C3 N2 Nb1 Zr4 in R-3m, rhombohedral by r2SCAN → density 7.044 g/cm³, mean distance to the nearest neighbour 2.299 Å, lattice constant a 3.266 Å, lattice constant c 39.95 Å, mean distance from the Zr site to its 6 nearest neighbours 2.316 Å
As2 Cu1 U1 in P4/nmm, tetragonal, (001)-plane biaxial strain: +1.5% by PBEsol → lattice constant a 3.964 Å, lattice constant c 9.150 Å, density 10.43 g/cm³, mean distance to the nearest neighbour 2.689 Å, shortest distance from As to its first shell of neighbours 2.511 Å, longest distance from As to its first shell of neighbours 2.945 Å; vs measured: unstrained As2 Cu1 U1 (tetragonal, P4/nmm): density = 10.04 g/cm³
Ba1 Cd2 P2 in P-3m1, trigonal, (11-20)-plane biaxial strain: +1.5% by PBEsol (remark: without LO-TO splitting) → top optical phonon 251 cm-1; vs measured: unstrained Ba1 Cd2 P2 (P-3m1): highest zone-centre phonon = 262 cm⁻¹ (powder, Raman)
Hf1 Ni1 Si3 in P2/m, monoclinic, (100)-plane biaxial strain: +1.6% by r2SCAN → longest distance from Ni to its first shell of neighbours 2.234 Å, strain normal to the (100) plane -1.051 %
Co1 Ni1 Si2 W2 in R-3m, rhombohedral, lattice parameters set to Ta₂CoNiSi₂ values by r2SCAN → mean distance to the nearest neighbour 2.427 Å, mean distance from the W site to its 10 nearest neighbours 2.705 Å
Ag1 Cu1 In6 Ni4 in P2/m, monoclinic, uniaxial [100] strain of +1.6% by r2SCAN → longest distance from In to its first shell of neighbours 3.225 Å, mean transverse strain -0.464 %
L12 CrPd₃ in Pm-3m, cubic, (001)-plane biaxial strain: +1.6% by r2SCAN → net moment 0.00 μB/atom
Cu2 Ga1 Ti1 in Fm-3m, cubic by LDA → volume 12.6 Å³/atom
S2 Se1 Te1 Zn4 in P3m1, trigonal by Stillinger-Weber (force field) → shear modulus (Hill average) 35.96 GPa, Young's modulus (Hill average) 96.14 GPa, elastic constant C11 168.6 GPa, elastic constant C12 84.72 GPa, elastic constant C13 64.35 GPa, elastic constant C33 131.5 GPa
Au2 Ge1 O4 Pb1 in I222, orthorhombic by PBEsol → energy of formation -0.77 eV/atom
Pb2Hf2ZrO8 in C2/m by PBEsol → hole mass (harmonic mean over directions) 0.753 m_e, median energy of the optical transitions 6.787 eV
ScBiO4 in Cmmm, at 6 GPa by PBEsol → hole mass (harmonic mean over directions) 1.542 m_e
Ag1 Ca1 Pd1 Si2 in I-4m2, tetragonal by LAK → calculated band gap 0.00 eV
Cu2 P2 U1 in P-3m1, trigonal, (10-10)-plane biaxial strain: +0.75% by r2SCAN → density of states within about 0.2 eV of the Fermi level 0.338 states/eV per atom, spin polarisation near the Fermi level 93.16 %, largest spin moment on one atom 2.066 μB; vs measured: unstrained Cu2 P2 U1 (P-3m1): ordered moment = 2 μB (for U)
C4 Ge2 Pb3 Sn3 in Pmm2, orthorhombic by HSE06 (remark: doubtful: it includes the strain energy of another functional's geometry) → energy of formation 1.00 eV/atom
Al1 Au7 in P-1, triclinic by r2SCAN+SOC (remark: doubtful: it includes the strain energy of another functional's geometry) → energy of formation -0.11 eV/atom
ScInTe3 in Cmc21, -1.5% uniaxial strain along [100] by MACE-MPA-0+D3(BJ) (machine-learned potential) → energy relative to the unstrained cell 1.015 meV/atom, uniaxial stress, positive in tension -0.676 GPa
In2 S8 Zn5 in I-4m2, tetragonal, uniaxial [110] strain of -1.6% by PBEsol → mean electron mass 0.17 m_e
SmAsO4 in I41/a by MACE-MPA-0 (machine-learned potential) → volume 12.8 Å³/atom
Ag1 Pt1 Sr2 in R3m, rhombohedral by PET-MAD-S 1.6 (machine-learned potential) (remark: without LO-TO splitting) → top optical phonon 169 cm-1
Cl1 Fe1 O4 W1 in Pmmn, orthorhombic, 90° spin spiral by rev-vdW-DF2 → largest spin moment on one atom 3.886 μB, energy relative to the parallel start -17.54 meV per Fe atom
F6 K1 Mn1 V1 in P312, trigonal, (0001)-plane biaxial strain: -2% by LDA+U → largest spin moment on one atom 4.654 μB
Ba7 Li2 O40 P12 Sn2 in P-1, triclinic by MS-PBEl → mean electron mass 3.19 m_e
Cu2 Ni1 Ta1 in Pmmn, orthorhombic by EAM (force field) → bulk modulus 156 GPa